Computed values

[M11] monoclinic ordered AlP₀.₄As₀.₄Sb₀.₂ in C2, lattice parameters set to Ga₅P₂As₂Sb values: calculated bandgap = 5.85 eV
[DFT (r2SCAN)] monoclinic Pt-Ni-Ag-Ti compound Pt₂NiAgTi₈ in P2/m: calculated bandgap = 0.00 eV
[GW (G₀W₀@r2SCAN)] orthorhombic HfO₂ (hafnium oxide) in Pbcn, uniaxially strained by +1.5% along [001]: calculated bandgap = 6.68 eV [experiment: unstrained HfO2 (P21/c): band gap 5.9 eV]
[AM05] CaSnN2 in P4/nmm: calculated bandgap = 0.48 eV [experiment: CaSnN2 (R-3m): band gap 2.3 eV (UV-vis diffuse reflectance)]
[hybrid DFT (HSE06)] monoclinic ordered Zr₀.₅Ti₀.₅Se₁.₅Te₀.₅ in Cm, at a pressure of 1.5 GPa: calculated bandgap = 0.00 eV
[hybrid DFT (HSE06)] orthorhombic Li₂FeAlO₄ (lithium iron aluminum oxide) in Pmn2₁: calculated bandgap = 4.52 eV
[DFT (r2SCAN)] MoNi9As2 in P4/mmm, on the lattice of MoNi9Sb2: calculated bandgap = 0.00 eV
[hybrid DFT (HSE06)] rhombohedral In₄BNAs₄ in R3m: calculated bandgap = 0.00 eV
[DFT (PBEsol)] tetragonal Hf-Au-In compound Hf₄AuIn₃ in I4/mmm: calculated bandgap = 0.00 eV
[DD-r2SCANH] CBrN in Pmmn: calculated bandgap = 8.68 eV
[DFT (r2SCAN)] tetragonal ordered Ge₀.₈Sn₀.₂O in I4: calculated bandgap = 0.92 eV
[DFT (r2SCAN)] orthorhombic NbAg₃SeTe₃ in Ima2, Cm configuration, 42% heteroatomic pairs: calculated bandgap = 1.23 eV
[GW (G₀W₀@PBE)] tetragonal TlInSe2 in I4/mcm: calculated bandgap = 1.35 eV [experiment: band gap 1.22 eV (single crystal, 300 K, indirect)]
[DFT (PBEsol)] orthorhombic ordered Hf₀.₅Ti₀.₅O₂ in P2₁2₁2₁: calculated bandgap = 2.63 eV [experiment: Hf0.5Ti0.5O2 (orthorhombic, Pbcn): optical gap 3.42 eV (nanostructure, nanocrystalline sputtered film, allowed indirect transition, optical transmission)]
[HISS] rhombohedral Ni₂AgIO₆ in R3, biaxially strained by +1% in the (0001) plane (remark: not the ground state): calculated bandgap = 3.27 eV
[AM05] triclinic ordered Li₂Si₀.₅Ge₀.₅S₃ in P1: calculated bandgap = 2.46 eV
[DSH] trigonal ZrSb₂O₆F₂ in P3̄m1: calculated bandgap = 5.54 eV
[DFT (PBEsol)] Ga3AlN2As2 in P3m1, on the lattice of In3AlN2As2: calculated bandgap = 0.00 eV
[DFT (PBEsol)] tetragonal Hf-Mn-Hg compound HfMn₂Hg₃ in P4/mmm: calculated bandgap = 0.00 eV
[hybrid DFT (HSE06)] tetragonal Ta-Ti-Pt compound TaTiPt₂ in P4/mmm: calculated bandgap = 0.00 eV
[DFT (r2SCAN)] rhombohedral ordered Ba₀.₅Sr₀.₅SnH₆ in R3̄m: calculated bandgap = 1.51 eV
[evGW@r2SCAN] tetragonal ordered MgSn₀.₅Si₀.₅N₂ in I4̄: calculated bandgap = 4.04 eV
[hybrid DFT (HSE06)] beta-TaLi₃O₄ in C2/c: calculated bandgap = 6.24 eV [experiment: smallest direct gap 4.85 eV (diffuse reflectance)]
[optB88-vdW] orthorhombic Mg₂AgBr₅ (magnesium silver bromide) in Cmcm: calculated bandgap = 2.26 eV
[DFT (PBEsol)] orthorhombic ordered Sr₂InZn₃Sn₁.₅Ge₂.₅ in Fmm2, +1.5% (001) biaxial strain, out-of-plane dimension fixed: calculated bandgap = 0.00 eV
[MS2] rhombohedral Ge₆SnTe₈ in R3̄ (remark: doubtful: the gap is so narrow that the bands may be crossed or inverted): calculated bandgap = 0.02 eV
[hybrid DFT (HSE06)] In2Si2O7 in P21/m: calculated bandgap = 4.16 eV
[DFT (PBEsol)] tetragonal PbGe₃ (lead germanide) in P4̄m2, biaxially strained by -0.5% in the (110) plane: calculated bandgap = 0.00 eV
[r2SCAN+D3(BJ)] trigonal VSn₃Se₈ (vanadium tin selenide) in P3̄m1, -2.25% (0001) biaxial strain, out-of-plane dimension fixed: calculated bandgap = 0.00 eV
[DFT (PBEsol)] Ir5Co in Amm2, spins 90° spiral: calculated bandgap = 0.00 eV
[WC] monoclinic AuGe₄CdSb₄ in P2, at a pressure of 3 GPa: calculated bandgap = 0.00 eV
[HLE17] tetragonal ordered Sn₀.₂₅Ge₀.₇₅Se in I4/mmm: calculated bandgap = 0.00 eV